First-principles data

LaFeSe3 in Pnma (spins ferromagnetic) was studied in r²SCAN, where its cell volume per atom equals 23.8 Å^3/atom. γ-Nb₄N₃ was studied in PBEsol, where its calculated bandgap equals 0.00 eV. In experiments on NbN0.75 (alloy), the band gap is 0 eV (metallic, no gap). Within LDA, AlRu₂B₂ in Cmmm, No. 65 is found to have a calculated bandgap of 0.00 eV. rock-salt YS in Fm-3m was studied in r²SCAN, where its cell volume per atom equals 21.1 Å^3/atom. In the lab, YS (Fm-3m) shows a volume of 20.65 Å³/atom (diffraction). Within r²SCAN, IrCuMo₄WTa in Pmm2, No. 25 ((010) plane strained biaxially by +2%) is found to have an a of 5.029 Å, a b of 4.895 Å, a c-axis length of 5.126 Å, a calculated density of 13.22 g cm⁻³, an average nearest-neighbor distance of 2.552 Å and a shortest Cu nearest-neighbour distance of 2.747 Å. Within r²SCAN, Al₃Ga₂Sc₃P₈ in Cmm2, No. 35 ((001) plane strained biaxially by +0.8%) is found to have a calculated bandgap of 1.19 eV. MoPbF₆ in P312, No. 149 was studied in PET-OMat-S (machine-learned potential) (remark: without LO-TO splitting), where its highest phonon wavenumber at q = 0 (without LO–TO splitting) equals 568 1/cm. Within PBEsol, Al₂Co₅Ti₃ in P4/mmm, No. 123 (+2.4% biaxial strain in (001), no Poisson relaxation) is found to have a density of electronic states g(E) within roughly 0.2 eV on either side of the Fermi level of 0.738 states/eV per atom, a degree of spin polarisation around E_F of 22.39 %, a largest local magnetic moment (spin contribution) of 0.973 μB, a MCA energy (positive for easy-axis anisotropy) of -0.001 meV/atom, a magnetocrystalline anisotropy energy per unit volume (positive values favor an easy axis) of -0.014 MJ/m³ and an orbital moment of the most magnetic element of 0.021 μB. ZnHf₈ in I4/mmm, No. 139 was studied in GAM, where its density of electronic states g(E) within roughly 0.2 eV on either side of the Fermi level equals 0.962 states/eV per atom. Within HSE12s, Cu₅Ag₄Co₃ in P3m1, No. 156 is found to have a net magnetization of 0.56 μB/atom. Within HSE06, BaCu2O3 in Cmmm is found to have a calculated bandgap of 0.00 eV. La2NiCdO6 in R-3 was studied in PBEsol, where its cell volume per atom equals 12.5 Å^3/atom. U2SbN2 in P-3m1 was studied in PBEsol, where its net magnetization equals 0.57 μB/atom. Within PET-OMat-S (machine-learned potential), B3 magnesium selenide ((001) plane strained biaxially by -1.5%) is found to have a strain energy E_s of 1.709 meV/atom and an average in-plane stress (σ_xx + σ_yy)/2 (tensile > 0) of -0.684 GPa. NiTaTe₅ in Cmcm, No. 63 was studied in r²SCAN (remark: doubtful), where its density of electronic states g(E) within roughly 0.4 eV on either side of the Fermi level equals 0.302 states/eV per atom. Within OFR2, Fe₃Si₂ in R-3m, No. 166 ((0001) plane strained biaxially by -2.25%) is found to have a net magnetization of 0.98 μB/atom.